C10H7ClN4 (P-1): calculated and measured properties

Volume: calculated: r2SCAN+rVV10 10.06 Å³/atom | expt.: 10.65 Å³/atom (293 K, diffraction); 11.31 Å³/atom (293 K, diffraction)